* F2HLi in R-3m, +1% biaxial strain in the (0001) plane: SCAN calculated energy gap 9.0 eV
* InGa3Al2P6 in R3, -0.5% uniaxial strain along [1-100]: DFT (PBEsol) calculated energy gap 1.3 eV
* OSeW in P-6m2, -4.5% uniaxial strain along [0001], other dimensions held: DFT (PBE) calculated energy gap 0.0 eV
* SnSe, sheet, -2% biaxial strain in its plane: DFT (PBE) calculated energy gap 0.7 eV
* WTe2, sheet: HSE06@PBE calculated energy gap 1.7 eV
* Fe3Ge in Pm-3m: DFT (PBEsol) calculated energy gap 0.0 eV
* PtTe2 in Fd-3m: SCAN calculated energy gap 0.0 eV; vs experiment: PtTe2 (layered 1T, P-3m1): band gap = 0.5 eV (monolayer, scanning tunneling spectroscopy)
* AlGaO6Sc2 in P-6m2, +1.5% biaxial strain in the (10-10) plane: DFT (PBEsol) calculated energy gap 3.0 eV
* GaP, on the lattice of GaAs: GW (G0W0 from PBE) calculated energy gap 1.5 eV; vs experiment: unstrained GaP (zinc blende, F-43m): band gap = 2.34 eV (10 K)
* CdF2I2K2 in P4/mmm: HSE06@PBE calculated energy gap 3.6 eV
* Al12Hf3Sc in P4mm, -3% uniaxial strain along [001], other dimensions held: DFT (PBEsol) calculated energy gap 0.0 eV
* AuLiS in Fddd, +3% biaxial strain in the (100) plane: HSE06@PBE calculated energy gap 2.1 eV